Simulation summary

Ba$_2$ZnGe$_2$O$_7$ (space group P$\bar{4}$2$_1$m) | DFT (PBEsol) | hole mass (harmonic mean over directions) 3.038 m_e
Re$_3$Fe$_3$Pt$_2$ (space group Amm2), uniaxial strain ∥ [001]: -1.5% | DFT (PBEsol) | magnetic moment 0.41 μB per atom
CrMoO$_6$ (space group P4mm) | WC (remark: doubtful: it relaxed to a cell whose proportions differ from the given one's by over 8%) | volume 13.5 Å³ per atom
Sr$_2$NCl (space group R$\bar{3}$m), -3% (0001) biaxial strain | LAK | volume 22.5 Å³ per atom; vs experiment: unstrained Sr2NCl (R-3m): volume 22.81 Å³/atom (diffraction)
NbNiSi (space group F-43m) | WC | density of states within about 0.2 eV of the Fermi level 0.891 states/eV per atom | mean Fermi velocity 3.252 10⁵ m/s
GaS (space group P6$_3$/mmc), NiAs-type before relaxation | DFT (PBE) (remark: doubtful: it includes the strain energy of another functional's geometry) | energy relative to the P63/mmc structure 304.8 meV/atom
AsSb$_3$Se$_3$Te$_3$ (space group Cm) | PET-OMat-S+D3(BJ) (machine-learned potential) | volume 28.5 Å³ per atom
PdCu$_3$ (space group Pm$\bar{3}$m), at the lattice parameters of PdAu$_3$ | DFT (PBE) | lowest optical phonon at the zone centre (negative if imaginary) 51.89 cm⁻¹
layered LiNbO$_2$, (0001)-plane biaxial strain: +1%, cell clamped out of plane | GW (G0W0@PBE) | calculated smallest direct gap 2.340 eV
ordered Pb$_3$SnSe$_{1.5}$Te$_{2.5}$ (space group Amm2), +0.5% (001) biaxial strain | DFT (PBEsol) | longest distance from Se to its first shell of neighbours 3.159 Å | strain normal to the (001) plane -0.055 %
InP (space group P-6m2) | DFT (PBE) | density of states within about 0.2 eV of the Fermi level 0.486 states/eV per atom | mean Fermi velocity 8.331 10⁵ m/s | shear modulus (Hill average) 21.00 GPa | Young's modulus (Hill average) 56.69 GPa | energy relative to the wurtzite structure 406.1 meV/atom; vs experiment: InP (F-43m): shear modulus 34 GPa, Young's modulus 86 GPa
ordered W$_{0.5}$Mo$_{0.5}$Te$_2$ (space group P$\bar{6}$m2), uniaxial strain ∥ [1$\bar{1}$00]: -1.6% | rVV10 | volume 26.4 Å³ per atom
Cu$_4$In$_3$Sn (space group Pmm2), uniaxial strain ∥ [100]: +1% | DFT (PBE) | volume 18.5 Å³ per atom
ordered SrHf$_{0.5}$Ti$_{0.5}$O$_3$ (space group Fm$\bar{3}$m) | r2SCAN meta-GGA | volume 12.9 Å³ per atom
Li2TaNbO6 (space group R-3) | DFT (PBEsol) | electron effective mass 0.60 electron masses
Ba2OsAlO6 (space group Fm-3m) | DFT-LDA (remark: not the ground state) | magnetic moment 0.15 μB per atom